Calculated properties

At the DFT-PBEsol level, In4AlN4Sb in R3m (+1% biaxial strain in the (0001) plane) shows a calculated band gap of 0.0 eV.

According to r²SCAN0, Cs$_2$HfCl$_4$Br$_2$ in C2/m has a calculated band gap of 6.1 eV.

According to DD-RSH-CAM, MgGa$_2$GeO$_6$ in R-3 has a calculated band gap of 7.0 eV.

At the DFT (LDA) level, Cu3Au-type PdCu$_3$ (under uniaxial strain of +0.75% in the [110] direction) shows a calculated band gap of 0.0 eV. In the lab, unstrained PdCu3 (Fm-3m) shows a band gap of 0 eV (a metal, no gap).

According to r²SCAN+rVV10, MoSTe in P6$_3$mc has a calculated band gap of 0.6 eV.

At the DFT-HSE06 level, K2Pt4SeS5 in Cm shows a calculated band gap of 2.0 eV.

At the DFT-PBEsol level, InAu$_2$Bi in P-1 shows a calculated band gap of 0.0 eV.

According to DFT-PBEsol, Rh$_3$Ni$_3$Ru$_2$Al$_8$ in P4/mmm has a calculated band gap of 0.0 eV.

According to r²SCAN-L, CsSrCaO$_6$Br in R3 (constrained to the CsSrCaO$_6$I lattice) has a calculated band gap of 1.6 eV.

According to rVV10, C$_4$H$_6$Cl$_{10}$Sn$_4$ in P-1 has a calculated band gap of 2.3 eV.

According to DFT-PBEsol, In$_4$Al$_2$N$_3$As$_3$ in P3m1 (constrained to the In$_4$Ga$_2$N$_3$As$_3$ lattice) has a calculated band gap of 0.0 eV.

According to WC+U, Mg$_4$VO$_5$ in I4/m (up-up-down magnetic order) has a calculated band gap of 1.9 eV.

According to r²SCAN+D3(BJ), Ta$_2$TiNb$_{12}$ in I4/m (ε = -2.25% along [001], all other strain components zero) has a calculated band gap of 0.0 eV.

According to DFT-HSE06, NbMo$_2$S$_4$ in C2/m has a calculated band gap of 0.0 eV.

At the r²SCAN+rVV10 level, CoSc$_2$O in R-3m shows a calculated band gap of 0.0 eV.

At the DFT-HSE06 level, Rb2NiPbO4 in P2/m shows a calculated band gap of 2.5 eV.

According to PBEsol+DMFT, TiMoTaO$_6$ in P-31c has a calculated band gap of 1.8 eV.

At the optB88-vdW level, Pd$_7$Ge in Fm-3m (-1.2% (001) biaxial strain) shows a calculated band gap of 0.0 eV.

At the MS1 level, Cd$_3$PbTe$_4$ in Pm-3m shows a calculated band gap of 0.0 eV.

According to DFT-HSE06, In$_3$AlN$_3$P in P3m1 has a calculated band gap of 0.0 eV.

According to rVV10, Sn2PbS3 in I4/mmm (on the lattice of Sn2HgS3) has a calculated band gap of 0.0 eV.

According to rVV10, MnO$_3$Cl in Cmc2$_1$ has a calculated band gap of 1.7 eV.

At the WC level, ordered Hg$_{0.2}$Zn$_{0.8}$Te in R3m shows a calculated band gap of 0.5 eV.

At the LAK level, Li5NI2 in Immm shows a calculated band gap of 3.0 eV.

At the DFT (LDA) level, Cd$_3$SnTe$_4$ in Pm-3m (applied [110]–[001] shear of +2.25%) shows a calculated band gap of 0.0 eV.

According to DFT (LDA), Pb$_2$MgSe$_3$ in Immm (+1% (001) biaxial strain) has a calculated band gap of 0.4 eV.

At the BLYP level, Ti$_3$Mo$_2$Cu in P-3m1 shows a calculated band gap of 0.0 eV.

According to DFT-PBEsol, Pd$_3$Zn in Imm2 has a calculated band gap of 0.0 eV.

According to DFT-HSE06, Cr$_8$N in P4$_2$/mnm (constrained to the V$_8$N lattice) has a calculated band gap of 0.0 eV.

According to HSE12s, Y2Si2O7 in Fd-3m (+0.5% uniaxial strain along [110]) has a calculated band gap of 7.0 eV.

According to DFT-HSE06, WGeO$_4$ in Pnna (+2% (001) biaxial strain) has a calculated band gap of 2.1 eV.

At the M08-HX level, bismuth disulfide in C2/m (constrained to the SbS$_2$ lattice) shows a calculated band gap of 3.3 eV. Experimentally, BiS2 (monoclinic high-pressure phase, C2/m) has a band gap of 1.1 eV (powder, UV-Vis-NIR spectroscopy).